* rock salt AlN with compensating vacancies on 2.08% of the cation sites and compensating vacancies on 2.08% of the N sites, unstrained Al₄₇N₄₇ supercell: LDA lattice constant a 4.017 Å
* NaTl-type LiZn (Fd3̄m): r2SCAN lattice constant a 6.097 Å; vs experiment: a = 6.234 Å (B32)
* L21 Cu₂ZrAl: r2SCAN lattice constant a 6.2039 Å; vs experiment: a = 6.216 Å
* Ruddlesden-Popper phase Sr₃Ti₂O₇, (001) film clamped to the lattice of SrRuO3, space group I4/mmm, the ideal Ruddlesden-Popper cell's axes a ≤ b: LDA (remark: not checked against measurements) lattice constant a 3.864 Å, lattice constant b 3.864 Å, lattice constant c 19.982 Å, volume per formula unit 149.19 Å³, mean bond angle at the anions that join octahedra 178.4 degrees
* zinc blende Zn₀.₆₇Mg₀.₃₃O doped with Ga on 12.5% of cation sites, charge-compensated by cation vacancies on 6.25% of cation sites, relaxed lattice parameters and positions (zero stress), one Zn₂₃Mg₁₆Ga₆O₄₈ SQS, no configurational averaging: LDA (remark: not checked against measurements) lattice constant a 4.497 Å
* polar orthorhombic (Pca21) HfO₂ with N on 9.38% of the anion sites and compensating vacancies on 4.69% of the O sites, unstrained Hf₃₂O₅₅N₆ supercell: LDA (remark: not checked against measurements) lattice constant a 5.154 Å, lattice constant b 4.987 Å, lattice constant c 5.041 Å
* rutile TiO2 with 1 Mg for Ti and 2 F for O in 16 formula units, lowest arrangement found, stress-free, space group C2/m, the ideal rutile cell's axes a ≤ b: LDA (remark: not checked against measurements) lattice constant a 4.564 Å, lattice constant b 4.564 Å, lattice constant c 2.924 Å, volume per formula unit 30.45 Å³, largest deviation of a cell angle from 90° 0.5 degrees
* Mo₃B₂ (P4/mbm): RPBE lattice constant a 6.0544 Å, lattice constant c 3.1676 Å; vs experiment: a = 6.002, c = 3.146 Å (D5a, tetragonal)
* ZrO₂:Ca (Pca2₁, 3.12% cation-site substitution, 1.56% of O sites vacant for charge balance), (111)-oriented film at -2% biaxial strain, single Zr₃₁CaO₆₃ special quasirandom structure: PBEsol (remark: not checked against measurements) lattice constant a 5.214 Å, lattice constant b 5.024 Å, lattice constant c 5.061 Å
* Ti-doped polar orthorhombic HfO₂ (Pca2₁) with Ti on 6.25% of cation sites, (001)-oriented film at 0% biaxial strain, single Hf₃₀Ti₂O₆₄ special quasirandom structure: r²SCAN+rVV10 (remark: not checked against measurements) lattice constant a 5.222 Å, lattice constant b 4.999 Å, lattice constant c 5.030 Å
* LaPdGa₆ (P4/mmm): r2SCAN lattice constant a 4.392 Å, lattice constant c 7.872 Å; vs experiment: a = 4.376, c = 7.923 Å (single crystal, single-crystal X-ray diffraction)
* layered hexagonal (held flat) AlN with Hf on 12.5% of the cation sites and compensating vacancies on 4.17% of the cation sites, stress-free, one quasi-random Al40Hf6N48 cell: r²SCAN+rVV10 (remark: not checked against measurements) lattice constant a 3.345 Å, lattice constant c 4.237 Å
* Ce-doped polar orthorhombic HfO₂ (Pca2₁) with Ce on 6.25% of cation sites, (111)-oriented film at +1% biaxial strain, single Hf₃₀Ce₂O₆₄ special quasirandom structure: r2SCAN (remark: not checked against measurements) lattice constant a 5.290 Å, lattice constant b 5.082 Å, lattice constant c 5.108 Å
* wurtzite AlN with Ga on 12.5% of the cation sites and La on 12.5% of the cation sites, stress-free, one quasi-random Al36Ga6La6N48 cell: HSE06 (remark: not checked against measurements) lattice constant a 3.220 Å, lattice constant c 5.157 Å
* anatase TiO2 with 1 In for Ti and 1 interstitial Li in 8 formula units, lowest arrangement found, stress-free, space group Cm, the ideal anatase cell's axes a ≤ b: PBEsol (remark: not checked against measurements) lattice constant a 3.817 Å, lattice constant b 3.846 Å, lattice constant c 9.705 Å, volume per formula unit 35.61 Å³, largest deviation of a cell angle from 90° 0.2 degrees
* polar orthorhombic (Pca21) ZrO2 with La on 6.25% of the cation sites, Ti on 3.12% of the cation sites and compensating vacancies on 1.56% of the O sites, stress-free, one quasi-random Zr29La2TiO63 cell: PBEsol (remark: not checked against measurements) lattice constant a 5.274 Å, lattice constant b 5.072 Å, lattice constant c 5.107 Å
* polar orthorhombic (Pca21) HfO2 with Zr on 75% of the cation sites, with the dopants filling adjacent cation planes in turn, normal to the polar phase's b axis, stress-free, Zr24Hf8O64 cell: PBEsol lattice constant a 5.249 Å, lattice constant b 5.043 Å, lattice constant c 5.063 Å
* rock-salt Al₀.₈₃Sc₀.₁₇N doped with 16.7 at.% Y (cation basis), relaxed lattice parameters and positions (zero stress), one Al₃₂Sc₈Y₈N₄₈ SQS, no configurational averaging: PBEsol (remark: not checked against measurements) lattice constant a 4.303 Å
* rocksalt-structured AlN with 12.5% of its cation sites taken by Be and 12.5% by Si, relaxed lattice parameters and positions (zero stress), one Al₃₆Be₆Si₆N₄₈ SQS, no configurational averaging: r2SCAN (remark: not checked against measurements) lattice constant a 3.997 Å
* rock salt LuBi (Fm3̄m): r2SCAN (remark: without dispersion, so weakly bound layers or chains may lie too far apart) lattice constant a 6.201 Å; vs experiment: a = 6.16 Å
* layered hexagonal GaN alloyed with Y (8.33% of the cation sublattice), flat layers imposed, Ga₄₄Y₄N₄₈ SQS supercell, one configuration, coherent with wurtzite (0001) at -3% biaxial strain: LDA (remark: not checked against measurements) lattice constant a 3.110 Å, lattice constant c 5.777 Å
* cubic (B1) Al₀.₇₅Sc₀.₂₅N with 2.08% cation-site Mg and 2.08% anion-site O substitution, relaxed lattice parameters and positions (zero stress), one Al₃₅Sc₁₂MgN₄₇O SQS, no configurational averaging: r2SCAN (remark: not checked against measurements) lattice constant a 4.180 Å
* Ba7Al4Ge9 (Fmm2), axes c < a < b: r2SCAN lattice constant a 10.398 Å, lattice constant b 25.770 Å, lattice constant c 8.700 Å
* polar Pca2₁ Hf₀.₅Zr₀.₅O₂ with cation-site fractions of 12.5% Lu and 12.5% Ta, relaxed lattice parameters and positions (zero stress), one Hf₁₂Zr₁₂Lu₄Ta₄O₆₄ SQS, no configurational averaging: LDA (remark: not checked against measurements) lattice constant a 5.197 Å, lattice constant b 4.998 Å, lattice constant c 5.019 Å